First-principles data

alpha-quartz beryllium fluoride, (0001) surface plane, 7.0 Å thick film by HSE06@PBE => computed band gap 9.45 eV
AuCuAl2O4 (P-6m2), V_O^0 (next to 3 Al and 1 Cu), supercell of 32 atoms by HSE => computed widest gap near the Fermi level 2.052 eV, computed gap between filled and empty levels 2.052 eV
high tridymite (silica) by DFT-LDA => computed band gap 6.31 eV [lab value: SiO2 (phase not stated): band gap 9.0 eV (300 K)]
GaAlN2 (Pmn21) by GGA-PBE => elastic Debye temperature 728.1 K
Ga2HfZrP4F2 (Imm2) by r2SCAN+D3(BJ) => formation energy -1.14 eV per atom
gallium phosphide (GaP), (110)-cut slab, thickness ~10 Å, Sb replacing the outermost P atoms by GGA-PBE => work function 4.02 eV
Sn2SSe3 (Cm), ultrathin sheet, 3-layer-thick film by PET-OMat-S+D3(BJ) (machine-learned potential) => cleavage energy 0.37 J/m²
AlB2N3, sheet by GGA-PBE => mean in-plane Young's modulus of the sheet 185.5 N/m
Al13Ge2P12As3 (P1), far pair by CHGNet 0.3.0+D3(BJ) (machine-learned potential) => interaction energy of the pair (negative for attraction) -0.023 eV
CdIn (P4/nmm), (110) surface plane, 8.9 Å thick film by GGA-PBEsol => density of states within about 0.2 eV of the Fermi level 0.420 states/eV per atom
zinc-blende ZnS (F-43m), (110) surface, 3.9 Å film by LAK => ionization potential 6.40 eV [lab value: ionisation energy 7.5 eV ((110) face, photoemission)]
fcc Ir (Fm-3m) by GGA-PBE => volume 14.5 Å³ per atom [lab value: volume 14.15 Å³/atom (diffraction)]